Calculated properties

| Formula | Symmetry | System | Theory | Remark | Result | experimental value |
|---|---|---|---|---|---|---|
| Ge₉C | I4̄ | - | r²SCAN | - | hole effective mass (harmonic mean over directions) 0.090 m0 | - |
| Mn₂CoCd | F4̄3m | - | r²SCAN | not the ground state | electronic density of states near the Fermi level (within about 0.2 eV) 1.079 states/eV per atom; Fermi-surface average of vF 2.722 10⁵ m/s; spin polarisation in the vicinity of the Fermi level -68.76 %; highest spin magnetic moment among all atomic sites 3.774 μ_B | - |
| BaRh3Cd2 | P6/mmm | - | GGA-PBEsol | - | volume 20 Å³/atom | - |
| W₈Pt | I4/mmm | P = 8 GPa | optB88-vdW | - | theoretical band-gap energy 0.0 eV | - |
| Cr2Ru3Rh3Hg4 | Pmmm | on the lattice of Cr2Ru3Rh3Zn4 | GGA-PBEsol | - | mean distance to the closest neighbouring atom 2.523 Å; mean distance between the mercury site and the 14 closest atoms 2.781 Å | - |
| AuNi₂IO₆ | R3 | - | vdW-DF2 | doubtful: it includes the strain energy of another functional's geometry | E_f -0.5 eV per atom | - |
| MnSTe | F4̄3m | - | GGA-PBEsol | - | E_f -0.6 eV per atom | - |
| MgSc₂TiO | P4/mmm | - | MACE-MPA-0 (machine-learned potential) | - | Hill shear modulus 46.93 GPa; VRH-averaged elastic modulus E 121.5 GPa; elastic stiffness coefficient c11 143.2 GPa; elastic stiffness coefficient c12 67.87 GPa; elastic stiffness coefficient c13 83.15 GPa; elastic stiffness coefficient c33 130.7 GPa | - |
| Ni₆Al₅Si | Cmmm | - | TM | - | theoretical band-gap energy 0.0 eV | - |
| BT4 | Pmmn | - | GW (G₀W₀@PBE) | - | theoretical minimum direct band gap 4.811 eV | - |
| Hf2OsIn | P4/mmm | on the lattice of Hf2FeIn | HSE12 | - | electronic density of states near the Fermi level (within about 0.2 eV) 0.507 states/eV per atom | - |
| CoIr₃Ga₄ | Im3̄m | - | SCAN | - | electronic density of states near the Fermi level (within about 0.2 eV) 0.234 states/eV per atom; spin polarisation in the vicinity of the Fermi level 38.18 %; highest spin magnetic moment among all atomic sites 1.278 μ_B | - |
| DyNb₂Al₄ | I4/mmm | - | MACE-MPA-0 (machine-learned potential) | - | elastic stiffness coefficient c44 56.54 GPa; Poisson's ratio from the Hill-averaged bulk and shear moduli 0.257; polycrystalline P-wave velocity 5.764 km s⁻¹; aggregate shear-wave velocity VS 3.296 km s⁻¹; Debye temperature from elastic wave velocities 411.3 K | - |
| CsHgAlCl₆ | P312 | - | r²SCAN | - | volume 32 Å³/atom | - |
| D019 Fe₃Ge | - | - | HSE | - | volume 13 Å³/atom | volume 12.21 Å³/atom (diffraction) |
| In₆PAs₅ | C222 | +2% biaxial strain parallel to (100) | GGA-PBEsol | - | volume 28 Å³/atom | - |